| Crystal | Space group | Case | Theory | Remark | Result | observed |
|---|---|---|---|---|---|---|
| α-silver(II) fluoride | Pbca, #61 | - | r²SCAN+D3(BJ) | - | E_form -1.3 eV atom⁻¹ | formation enthalpy -86 kcal/mol (298 K) |
| (101)-oriented gamma-TiCu surface | P4/nmm, #129 | 8.3 Å film | PBE | - | average DOS within approximately ±0.2 eV of the Fermi level 1.032 states/eV per atom | - |
| vacancy-ordered double perovskite cesium hexachlorostannate | - | - | PBE | - | V/N 34 Å³/atom | volume 30.97 Å³/atom (diffraction) |
| rhombohedral InGaSSe | R3m, #160 | free-standing 2D crystal, 1 layer | LDA | doubtful | ionization potential (IP) 6.1 eV | - |
| HfGeSe3S | - | free-standing 2D crystal | PBE | - | average DOS within approximately ±0.4 eV of the Fermi level 0.242 states/eV per atom | - |
| rhombohedral Ga3AlO6 | R3, #146 | - | PBEsol | - | computed band gap E_g 3.4 eV | Al0.5Ga1.5O3 (alloy, monoclinic beta, C2/m): band gap 5.15 eV (film, XPS energy loss onset) |
| (001)-oriented rocksalt barium oxide surface | Fm-3m, #225 | 14.0 Å film | rigid-ion Morse (force field) | - | surface energy γ 0.6 J/m² | - |
| (010)-oriented orthorhombic InAlN2 surface | Pna21, #33 | 6.6 Å film | PBE+D3 | doubtful: it includes the strain energy of another functional's geometry | surface energy γ 2.0 J/m² | - |
| (11-20)-oriented trigonal MgZnSSe surface | P3m1, #156 | 8.1 Å film | SCAN | - | ionization potential (IP) 6.4 eV | - |
| (010)-oriented orthorhombic TiIrO4 surface | Cmmm, #65 | 13.1 Å film | PBE | - | work function 5.9 eV | - |
| bronze-phase titanium dioxide | - | - | PBEsol | - | smallest interatomic separation 1.766 angstrom | - |
| tetragonal TaAl | P4/mmm, #123 | neutral tantalum vacancy defect, 32-atom cell, Ta-rich | SevenNet-l3i5 (machine-learned potential) | - | defect formation enthalpy ΔH_f 1.8 eV | - |
| Ga3As2Sb | P3m1 | - | PBEsol | - | unit cell dimension a 4.115 angstrom; lattice parameter c 10.08 angstrom; ρ 5.401 g cm⁻³; mean NN distance 2.479 angstrom; smallest interatomic separation 2.444 angstrom | - |
| (11-20)-oriented rhombohedral magnesium tin nitride surface | R3m, #160 | 3.4 Å film | PBEsol | - | E_vac − E_CBM 4.2 eV | - |
| (11-20)-oriented rhombohedral BeGeAs2 surface | R3m, #160 | 7.6 Å film | r2SCAN | - | ionization potential (IP) 5.2 eV | - |
| cubic MnZn | Pm-3m, #221 | - | PBE | - | average DOS within approximately ±0.4 eV of the Fermi level 0.545 states/eV per atom; near-E_F spin polarization -44.65 %; largest on-site spin moment 2.716 μB | Mn0.50Zn0.50 (alloy, β1, CsCl type, Pm-3m): ordered moment 3.4 μB (for Mn, canted, total Mn moment, neutron diffraction) |